Computed values

We ran r²SCAN0 on NbNi3 [Pmmn] and found that its formation energy is -0.1 eV per atom. Measurements on it find a formation enthalpy of -130 kJ/mol (give or take 0.049, by calorimetry).
We ran revTPSS on marcasite-type OsP2 and found that its formation energy is -0.5 eV per atom. As measured, it has a formation enthalpy of -31.5 kcal/mol (298 K).
We ran BLYP on CdI2-type GeI2 [P-3m1] (remark: it relaxed far from the starting structure) and found that its lattice constant a is 4.455 Å and its lattice constant c is 12.757 Å. In the lab, it shows a = 4.245 Å (CdI2 type).
We ran HSEsol on B2 CoAl and found that its bulk modulus is 136 GPa. Measurements on CoAl (Pm-3m) find a bulk modulus of 162 GPa (CsCl type).
When olivine Tm2ZnS4 is calculated with PBEsol, the formation energy is -1.7 eV per atom.
When inverse Heusler Fe2CoSi (r²SCAN-relaxed geometry) is calculated with RPA, the cohesive energy is 4.57 eV per atom.
When Ba4Ru3O10 [Cmce] is calculated with revPBE, the spin moment of Ru is 0.87 μB. Measurements on it find an ordered moment of 1 μB (for Ru, roughly, the largest, on the Ru at the trimers' ends).
We ran revPBE on GdNi [Cmcm] and found that its spin moment of Gd is 6.99 μB and its spin moment of Ni is 0.04 μB. As measured, it has an ordered moment of 0.11 μB (orthorhombic CrB type, for Ni, 25 K, Ni L2).
When CaC2-type KO2 is calculated with LDA, the volume is 15 Å³ per atom. In experiments on it, the volume is 18.16 Å³/atom (diffraction).
We ran revPBE on scheelite CaWO4 and found that its highest phonon at Γ with LO-TO splitting is 886 cm⁻¹.
When CsGdHgSe3 [Cmcm] is calculated with r2SCAN, the formation energy is -1.4 eV per atom.
We ran vdW-DF3-opt2 on LiSrAlF6 [P-31c] and found that its volume is 13 Å³ per atom.